DFT results

Task: estimate the r2SCAN+rVV10 result for Ni3TeSe (space group P21/m).
Answer: net magnetic moment 0.0 μB/atom

Q: What does r2SCAN+rVV10 give for Mg2CrN3 (space group No. 36)?
A: The volume is 11 Å³/atom.

Task: estimate the r2SCAN+rVV10 result for the (20-21) surface of Zr4GaC2 (space group P63/mmc).
Answer: work function 3.3 eV

Q: What does RPBE give for BaAu4Zn6 (space group No. 187) (remark: −2.33 eV on another face)?
A: The adsorption energy of Cl by RPBE is -1.49 eV.

Q: What does r²SCAN give for Ra2ZrS4 (space group No. 139)?
A: The formation energy is -2.2 eV/atom.

Q: What does HSE give for As4Se2S3 (space group C2/c)?
A: The theoretical least direct gap is 1.58 eV.

Task: estimate the r²SCAN result for SrB6 (space group No. 221).
Answer: volume 10 Å³/atom

Task: estimate the r²SCAN result for the BaIr3Ga2 (10-10) surface (space group No. 191).
Answer: work function 2.6 eV

Q: What does HSE give for Ho12Si5S28 (space group No. 1)?
A: The volume is 21 Å³/atom.

Task: estimate the r²SCAN result for the Th5Co2 (310) surface (space group No. 15) (no spin).
Answer: surface energy 1.3 J/m2

Q: What does r2SCAN+rVV10 give for the Mn5Si3-type Zr5Si3 (11-22) surface?
A: The surface energy is 2.1 J/m2.

Q: What does HSE give for BaGa2GeSe6 (space group P1)?
A: The theoretical least direct gap is 2.88 eV.
In experiments on BaGa2GeSe6 (R3), the band gap is 2.38 eV.

Task: estimate the r2SCAN+rVV10 result for LaTa2Ge2 (space group No. 139).
Answer: density 10.46 g/cm³, energy above competing phases 26 meV/atom, cohesive energy 6.41 eV/atom and states at Fermi level 0.32 per eV per atom

Q: What does r²SCAN give for Eu (space group No. 67)?
A: The largest atomic moment is 7.28 μB, the magnetisation is 0.00 T, the size of the spin polarisation at Fermi level is 0.00 % and the lead of parallel spins over the best other order is -56 meV per magnetic atom.
In experiments on Eu (bcc, Im-3m), the ordered moment is 5.9 μB (for Eu, neutron diffraction).

Q: What does r²SCAN give for melilite-type Sr2MnGe2OS6?
A: The shear modulus is 20 GPa and the Young's modulus is 53 GPa.

Task: estimate the r2SCAN, against HSE06's band edges result for manganese in an interstitial position (Mn(i)) in SiP2O7 (space group No. 176).
Answer: defect's donor level, below the conduction-band bottom 2.91 eV, defect's acceptor level, above the valence-band top 5.28 eV and defect's deepest level, from the nearer band edge 3.05 eV